Within HSE06, Li₆BN₃ (R3̄m) is found to have a calculated minimum vertical gap between the valence and conduction bands of 1.69 eV and a density ρ of 1.66 g/cm^3.
Within r2SCAN+rVV10, CsAg3Se2 (C2/m) is found to have a compression modulus of 36 GPa.
Within r2SCAN+rVV10, ScNdRb₂Se₄ (R3̄m) is found to have a volume of 29.8 Å³/atom.
Within r2SCAN+D4, phosphorus trichloride (Pnma) is found to have a ΔE_f of -0.86 eV/atom.
ScHoO₂Br₂ (Pmma) was studied in r2SCAN+rVV10, where its compression modulus equals 44 GPa.
Within PBE, NiZrSi (P6̄2m) is found to have a total magnetic moment per atom of 0.00 Bohr magnetons per atom.
Within r2SCAN, Mn₂Li₃GeAs (P4mm) is found to have a total magnetic moment per atom of 0.00 Bohr magnetons per atom.
LiCAF (R3) was studied in HSE06, where its calculated E_gap equals 9.76 eV. Experiment gives LiCaAlF6 (P-31c) an optical gap of 11.07 eV (VUV absorption edge at 112 nm).
Within r2SCAN with spin-orbit coupling, La2NiH6 (P3m1) is found to have a r²SCAN spin-splitting energy ΔE at the VBM of 3 meV, a r²SCAN spin-splitting energy ΔE at the CBM of 32 meV and a valley splitting Δ_v of the valence band edge at the r²SCAN level of 3 meV.
Within PBE, potassium pyrosulfate (C2) is found to have a volume of 19.5 Å³/atom. As measured, K2S2O7 (C2/c) has a volume of 14.95 Å³/atom (diffraction).
Within r2SCAN, Be₂B₂O₅ (I4̄2m) is found to have a ΔE_f of -2.65 eV/atom.
Within DFT (HSE06), chromium niobate (Cmmm) (start: HSE06) is found to have a HSE06 band gap before the G0W0 quasiparticle correction of 2.18 eV.